Calculated properties

We ran PET-OMat-S (machine-learned potential) on GeNb2SiSb2 [P-4m2] and found that its cell volume per atom is 19.0 Å^3/atom.
When Ruddlesden-Popper Ba2ZrO4 [I4/mmm] (+1% uniaxial strain along [100]) is calculated with PBEsol, the cell volume per atom is 16.7 Å^3/atom. Experiment gives unstrained Ba2ZrO4 (I4/mmm) a volume of 17.16 Å³/atom (diffraction).
We ran PBEsol on zinc-blende beryllium sulfide [F-43m] (+2% uniaxial strain parallel to [001]) and found that its cell volume per atom is 14.3 Å^3/atom.
We ran optB88-vdW on ScGaTe₃ [Cmc2₁] and found that its cell volume per atom is 32.2 Å^3/atom.
When CdZnSn₂Bi₄ [I-4] (4.5 GPa) is calculated with HSE06, the cell volume per atom is 33.1 Å^3/atom.
We ran r2SCAN+rVV10 on Co₂Ni₃Cu [P4/mmm] and found that its cell volume per atom is 10.6 Å^3/atom.
When NbRhPtZn [F222] is calculated with SOGGA, the cell volume per atom is 14.5 Å^3/atom.
When Hf₈Fe₃Ni [P422] is calculated with PBEsol, the cell volume per atom is 17.5 Å^3/atom.
When AgHg₂BSe₄ [I-4] is calculated with MACE-MPA-0 (machine-learned potential), the cell volume per atom is 25.1 Å^3/atom.
We ran HSE06 on CaZrCo2 [P4/mmm] (remark: doubtful) and found that its cell volume per atom is 19.7 Å^3/atom.
We ran HSE06+D3(BJ) on VWSe₃Te [P3m1] and found that its cell volume per atom is 19.9 Å^3/atom.
We ran MACE-MPA-0+D3(BJ) (machine-learned potential) on Sr2GaNbO6 [I4/m] and found that its cell volume per atom is 12.5 Å^3/atom.
When Hf₂Ru [I4/mmm] is calculated with vdW-DF3-opt1, the cell volume per atom is 18.0 Å^3/atom.
We ran optB88-vdW on W₂Se₃Te [P3m1] (+3% biaxial strain parallel to (0001)) and found that its cell volume per atom is 23.8 Å^3/atom.
When Sn₃Si₇ [I-4m2] (0.5 GPa) is calculated with r2SCAN, the cell volume per atom is 23.9 Å^3/atom.
We ran HSE06 on BaPdSb [P-6m2] and found that its cell volume per atom is 30.2 Å^3/atom.
We ran r2SCAN on K₃SeO₄H [P-43m] and found that its cell volume per atom is 19.3 Å^3/atom.
When Al₅P₃BiSb [R3m] is calculated with HISS, the cell volume per atom is 23.9 Å^3/atom.
When AuIn2 [Fm-3m] (+0.75% uniaxial strain along [110]) is calculated with optB88-vdW, the cell volume per atom is 25.4 Å^3/atom. Measurements on unstrained AuIn2 (Fm-3m) find a volume of 22.91 Å³/atom (diffraction).
We ran HSE06 on Ba₂NiSeO₆ [Fm-3m] (remark: not the ground state) and found that its cell volume per atom is 12.5 Å^3/atom.
When AlGaS₂F₂ [Pm] is calculated with HSE06+D3, the cell volume per atom is 19.4 Å^3/atom.
We ran HSE06 on Ge₇C [Pm] and found that its cell volume per atom is 19.8 Å^3/atom.
When BaBiAs [P2₁/m] is calculated with SevenNet-0 (machine-learned potential) (remark: doubtful), the cell volume per atom is 34.4 Å^3/atom.
When CdI2-type silicon disulfide is calculated with HSE06+D3, the cell volume per atom is 18.3 Å^3/atom. In the lab, SiS2 (I-42d) shows a volume of 21.34 Å³/atom (diffraction).